DFT results

Q: What does r2SCAN give for cubic Sc3Tl (space group Pm-3m) (remark: without LO-TO splitting)?
A: The maximum zone-center phonon frequency (no LO-TO splitting) is 229 cm⁻¹.

Task: estimate the PBEsol result for Fe3Sn (space group P63/mmc) (spins 120° order).
Answer: electronic DOS in a window of about ±0.2 eV centered on the Fermi energy 1.639 states/eV per atom, maximum site-projected spin moment 1.835 Bohr magnetons and relative energy ΔE (FM start = 0) 245.9 meV per Fe atom
Measurements on Fe3Sn (P63/mmc) find an ordered moment of 2.2 μB (for Fe, saturation magnetisation).

Task: estimate the PBEsol result for tetragonal SmNiRuGe2 (space group I-4m2).
Answer: bulk elastic modulus 116 GPa

Q: What does HSE06 give for Zr2WGe6 (space group C222)?
A: The cell volume per atom is 16.8 Å³/atom.

Q: What does PBEsol give for monoclinic V2SnO6 (space group C2/c)?
A: The E_f is -2.08 eV atom⁻¹.

Q: What does LDA give for hexagonal NiWP2 (space group P6_3/mmc)?
A: The cell volume per atom is 13.0 Å³/atom.

Q: What does AM05 give for monoclinic BaZrHf2O7 (space group C2) (remark: doubtful)?
A: The hole effective mass mh* harmonically averaged over directions is 2.165 mₑ.

Q: What does r²SCAN+rVV10 give for triclinic Pb4Sb6S13 (space group P1) (at 1.5 GPa)?
A: The cell volume per atom is 23.9 Å³/atom.
In experiments on Pb4Sb6S13 (P1) at ambient pressure, the volume is 25.01 Å³/atom (diffraction).

Task: estimate the optB88-vdW result for orthorhombic Co2NiSiO4 (space group Fmm2).
Answer: total magnetic moment per atom 0.75 μB/atom

Task: estimate the HSE06 result for cubic RhPdIn2 (space group Fm-3m).
Answer: theoretical energy band gap 0.00 eV

Task: estimate the r²SCAN+D3(BJ) result for CO2 (space group R-3c) (at 2 GPa) (remark: doubtful).
Answer: hole effective mass mh* harmonically averaged over directions 3.896 mₑ

Task: estimate the revTPSS result for tetragonal Ti2CrAg (space group P4/mmm).
Answer: cell volume per atom 15.1 Å³/atom